First-principles data

PBEsol run on tetragonal NbNiCo₂ (P4/mmm) finished: heat of formation = -0.3 eV atom⁻¹
rev-vdW-DF2 run on ZnGePAs (I212121) finished: calculated band gap Eg = 0.4 eV
r2SCAN run on rhombohedral Mn₆CoHgO₁₂ (R-3) finished: maximum spin magnetic moment on a single atom = 3.820 μ_B
r2SCAN run on tetragonal PbAl₇ (P4/mmm) (remark: doubtful) finished: density of states within about 0.2 eV of the Fermi energy = 0.374 states/eV per atom
revTPSS run on tetragonal Hf₂Zr₃CN₄ (I4mm), +2% [110] uniaxial strain, lateral dimensions fixed finished: density of states within about 0.2 eV of the Fermi energy = 0.308 states/eV per atom
PBE run on BaAlGe (P-6m2), +2.25% biaxial strain in the (0001) plane finished: mean atomic volume = 30 Å3/atom
PBEsol run on cubic ZnS, +0.8% uniaxial strain parallel to [111] (remark: without LO-TO splitting) finished: highest optical phonon frequency at Γ = 279 cm⁻¹ [expt.: unstrained ZnS (F-43m): highest zone-centre phonon = 277 cm⁻¹ (Raman scattering at room temperature)]
PBEsol run on orthorhombic Ti₃VSi₄ (Pmmm) finished: heat of formation = -0.6 eV atom⁻¹
PBE run on monoclinic GeSi₃O₈ (P2/m), -2.4% uniaxial strain parallel to [100] finished: calculated band gap Eg = 3.5 eV
r2SCAN run on NbSe₂, nanosheet, in-plane εxx = εyy = +1.2% (remark: without LO-TO splitting) finished: highest optical phonon frequency at Γ = 285 cm⁻¹
PBEsol run on CsKF2 (P4/mmm), on the lattice of CsRbF2 finished: lowest optical-branch frequency at the BZ center (negative for an imaginary mode) = -64.66 cm⁻¹
LDA run on rhombohedral GeSi₃ (R3m), -2% biaxial strain parallel to (0001) finished: mean atomic volume = 19 Å3/atom